Computed values

ScTi2Ru3 in Cmmm / phonons alone in r2SCAN, at 300 K / electron MFP at 300 K (r²SCAN, incl. SOC correction if any): 34.2 nm / phonon-limited electrical resistivity at 300 K: 4.27 μΩ·cm
HfPd8 in I4/mmm / the Boltzmann equation for a metal (on r2SCAN's electron-phonon coupling, with PBEsol's spin-orbit correction) / electron MFP at 300 K (r²SCAN, incl. SOC correction if any): 14.4 nm / r2SCAN electron-phonon resistivity at 300 K, SOC-corrected where applicable: 9.71 μΩ·cm / electrical resistivity of a square nanowire 8 nm wide at 300 K (r2SCAN, with any SOC correction): 22.2 μΩ·cm / electron Drude lifetime τ_D at T = 300 K from r2SCAN, with spin–orbit correction if any: 21.0 fs / ratio of the resistivity along the least conductive direction to that along the most conductive: 1.08 / smallest principal value of the phonon-limited resistivity tensor at 300 K: 9.48 μΩ·cm
Zr₂CS MAX phase / phonons alone in r2SCAN, at 300 K / electron MFP at 300 K (r²SCAN, incl. SOC correction if any): 19.7 nm / phonon-limited electrical resistivity at 300 K: 16.11 μΩ·cm [lab value: resistivity 176 μΩ cm (211 MAX phase, hexagonal, ceramic, 99.2% dense, 293.15 K, four-probe)]
Sc₃HfN₄ in Cmmm / the Boltzmann equation for a metal (on r2SCAN's electron-phonon coupling, with PBEsol's spin-orbit correction) / electron MFP at 300 K (r²SCAN, incl. SOC correction if any): 17.1 nm / phonon-limited electrical resistivity at 300 K: 10.18 μΩ·cm / electrical resistivity of a square nanowire 8 nm wide at 300 K (r2SCAN, with any SOC correction): 24.9 μΩ·cm / electron Drude lifetime τ_D at T = 300 K from r2SCAN, with spin–orbit correction if any: 18.0 fs / maximum-to-minimum directional resistivity ratio from r2SCAN with any spin-orbit coupling correction: 1.03 / ρ_ph(300 K) along the best-conducting direction (r2SCAN, SOC-corrected where applicable): 10.08 μΩ·cm